DFT-r2SCAN run on Na5Sn2 (R-3m, rhombohedral) finished: calculated E_gap = 0.00 eV
DFT-HSE06 run on Ho5O5Br3Cl2 (P4/nmm) (remark: 4f levels left out) finished: calculated E_gap = 5.65 eV
r2SCAN+rVV10 run on NiSnO2(OH)2 (Pc) finished: calculated E_gap = 2.11 eV
DFT-HSE06 run on O6PtSc2Tc (Cmmm, orthorhombic) finished: calculated E_gap = 1.54 eV
DFT-HSE06 run on HgK2SnTe4 (I-42m, tetragonal) finished: calculated E_gap = 1.10 eV
DFT-r2SCAN run on CoO2 (I4/m, tetragonal) finished: calculated E_gap = 0.09 eV
DFT-PBE run on ReSiZr (P-62m, hexagonal) finished: calculated E_gap = 0.00 eV
r2SCAN+rVV10 run on AlCsS4Tl4 (I-4, tetragonal) finished: calculated E_gap = 2.23 eV
r2SCAN+rVV10 run on BiBrO2Pb (P4/nmm, tetragonal) finished: calculated E_gap = 0.00 eV [experimental value: BiBrO2Pb (alloy, I4/mmm): band gap 2.47 eV (optical absorption edge)]
DFT-HSE06 run on F8HgLu2 (C2/m, monoclinic) finished: calculated E_gap = 5.17 eV
DFT-HSE06 run on BrErF2 (P42/mnm, tetragonal) (remark: 4f levels left out) finished: calculated E_gap = 5.90 eV
r2SCAN+U run on MnO4Pt3 (Cmmm, orthorhombic) finished: calculated E_gap = 0.20 eV
DFT-r2SCAN run on MnSe2Tl (C2/m, monoclinic) finished: calculated E_gap = 0.19 eV
r2SCAN+U run on AlCoO3 (P21/c, monoclinic) finished: calculated E_gap = 2.57 eV
HSEsol run on Bi2KLiMg2 (P4/nmm, tetragonal) finished: calculated E_gap = 1.18 eV
r2SCAN+rVV10 run on As2K2PtSe6 (P-3, trigonal) finished: calculated E_gap = 0.79 eV
DFT-HSE06 run on LiO4SiY (Cmcm, orthorhombic) finished: calculated E_gap = 5.67 eV
DFT-r2SCAN run on Pb3Sr5 (I4/mcm, tetragonal) finished: calculated E_gap = 0.00 eV
HSE06 with spin-orbit coupling run on CaBi2Te2Se2 (R-3m) finished: calculated E_gap = 0.29 eV
HSE06+D3 run on Bi2ClO4Pb (P4/mmm, tetragonal) finished: calculated E_gap = 0.00 eV
DFT-r2SCAN run on Ga2O8PbZn3 (C2/m, monoclinic) finished: calculated E_gap = 1.13 eV
DD-r2SCANH with spin-orbit coupling run on AcNbO4 (I41/a, tetragonal) finished: calculated E_gap = 7.07 eV
HSEsol run on Tl2HgSiTe4 (I-42m) finished: calculated E_gap = 0.81 eV
PBE+U run on Ni9O10 (C2/m, monoclinic) finished: calculated E_gap = 0.00 eV
GW (G0W0@r2SCAN) run on Cl5H4K (I41md, tetragonal), start: r²SCAN finished: calculated E_gap = 8.81 eV
DFT-r2SCAN run on NaWAsO6 (P312) finished: calculated E_gap = 2.37 eV
DFT-HSE06 run on HfNF (P4/nmm) finished: calculated E_gap = 3.00 eV
DFT-HSE06 run on FeLiO4 (P42/n, tetragonal) finished: calculated E_gap = 3.21 eV
vdW-DF-cx run on As4GeTe7 (P-3m1, trigonal) finished: calculated E_gap = 0.14 eV
HSEsol run on vacancy-ordered double perovskite Br6Cs2Sn finished: calculated E_gap = 2.52 eV
HSEsol run on Li2Se4SiZn (I-4, tetragonal) finished: calculated E_gap = 3.67 eV
DFT-r2SCAN run on PtSiSr (P63/mmc, hexagonal) finished: calculated E_gap = 0.00 eV